At the LDA level, AgCoY2 in P4/mmm shows a DOS within ~0.2 eV of E_F of 0.894 states/eV per atom, an average Fermi velocity of 3.696 10⁵ m/s, a DOS spin polarization near E_F of -5.66 % and a maximum local spin moment of 0.270 μB.
According to PBEsol, CaO6SrZr2 in P4/mmm has a volume of 14 Å3/atom.
According to PBEsol, alpha-NiS in P63/mmc (+1% uniaxial strain along [1-100]) has a DOS within ~0.2 eV of E_F of 0.620 states/eV per atom, an elastic strain energy of 0.281 meV atom⁻¹ and a uniaxial stress (+ tensile, − compressive) of 0.791 GPa.
According to PBEsol, AlBaLaO4 in I4mm (cell parameters taken from SrLaAlO4) (remark: without LO-TO splitting) has a highest Γ-point phonon frequency of 674 cm^-1.
At the r²SCAN level, CNNbRu in P-6m2 shows a DOS within ~0.2 eV of E_F of 0.717 states/eV per atom and an average Fermi velocity of 4.077 10⁵ m/s.
When PbSnO3 (Fd-3m) is measured, the volume is 15.39 Å³/atom (diffraction). According to PET-OMAD-S (machine-learned potential), cubic perovskite PbSnO3 in Pm-3m has a volume of 14 Å3/atom.
According to PET-OMat-S (machine-learned potential), W3ReS4Te4 in Pm (remark: doubtful: it includes the strain energy of another functional's geometry) has a formation energy from the elements of -0.3 eV/atom.
At the SCAN level, IrRu in P-6m2 shows an average Fermi velocity of 5.679 10⁵ m/s.
According to SevenNet-0 (machine-learned potential), CdMgO3Zn in P3m1 (+1% isotropic strain within the (11-20) plane) has an elastic strain energy of 1.655 meV atom⁻¹ and a mean in-plane stress (negative in compression) of 2.364 GPa.
According to PBE+U, CuF3Fe in P2_1/c has a maximum local spin moment of 3.780 μB.
When P (Cmce) at ambient pressure is measured, the volume is 19.03 Å³/atom (293 K, diffraction). According to PBE+D3(BJ), P (elemental phosphorus) in Cmce (pressure: 2 GPa) has a volume of 16 Å3/atom.
According to AM05, Al2BaO6Ti in P4/mmm (pressure: 1.5 GPa) has a calculated direct gap E_g,dir of 0.908 eV.